Benchmark for Gd3Mn2C6 (P63/m)

### Lattice constant a
| source | value | notes |
|---|---|---|
| PBE+U | 8.16 Å | calculated |
| measured | 8.15 Å | single crystal, single-crystal X-ray diffraction |

### Lattice constant c
| source | value | notes |
|---|---|---|
| PBE+U | 5.051 Å | calculated |
| measured | 5.049 Å | single crystal, single-crystal X-ray diffraction |